Crystal	Space group	Method	Remark	Result	measured
hexagonal Y2O2S	P-3m1	r2SCAN	-	bulk modulus 127 GPa	-
Ra3AsI3	R3c	r2SCAN+rVV10	-	magnetic moment per atom 0.00 μ_B/atom	-
rhombohedral Na2TmScO4	#166	r2SCAN	-	atomic volume 12.4 Å^3/atom	-
tetragonal YOI	#129	HSE06	-	theoretical energy band gap 4.44 eV	-
monoclinic KCN	#12	r2SCAN	-	mass density 1.87 g/cc; atomisation energy per atom 4.77 eV atom⁻¹	KCN (Fm-3m): density 1.55 g/cm³
tetragonal ordered K2Cd0.5Zn0.5S2	#82	HSE06	-	theoretical lowest direct bandgap 3.21 eV	-
orthorhombic K2CuMnF6	#69	r2SCAN+U	-	magnetic moment per atom 0.00 μ_B/atom	-
orthorhombic CaO·H2O	#59	PBE	-	formation energy from the elements -1.76 eV atom⁻¹	Ca(OH)2 (portlandite, P-3m1): formation enthalpy -235.8 kcal/mol (298 K)
tetragonal ErBrF2	#136	HSE06	4f levels left out	theoretical energy band gap 5.90 eV	-
orthorhombic ScNbBO	#63	PBE	-	G 147 GPa; Young's modulus (Y) 356 GPa	-
monoclinic CaCoSi2O6	#15	PBE+U	-	largest local moment 2.60 μB; μ_0M_s 0.00 T; energy advantage of parallel spin alignment over the best alternative arrangement -2 meV per magnetic atom	ordered moment 3.3 μB (for Co, give or take 0.15, by neutron diffraction, on a powder)
monoclinic KInSnS4	#10	PBE	-	formation energy from the elements -0.73 eV atom⁻¹	-
orthorhombic Lu2FeC4	#72	r2SCAN	-	magnetic moment per atom 0.00 μ_B/atom	-
monoclinic Fe2O3	#12	r2SCAN	-	largest local moment 3.73 μB; μ_0M_s 0.00 T; energy advantage of parallel spin alignment over the best alternative arrangement -388 meV per magnetic atom	Fe2O3 (α, corundum, R-3c): ordered moment 5 μB (for Fe, approximate, neutron diffraction); Fe2O3 (γ (maghemite)): saturation magnetisation 0.503 T (0 K)
rhombohedral MgMnO3	#161	r2SCAN	-	atomic volume 9.4 Å^3/atom	-
tetragonal LiMgAg3Al	#139	r2SCAN	-	bulk modulus 77 GPa	-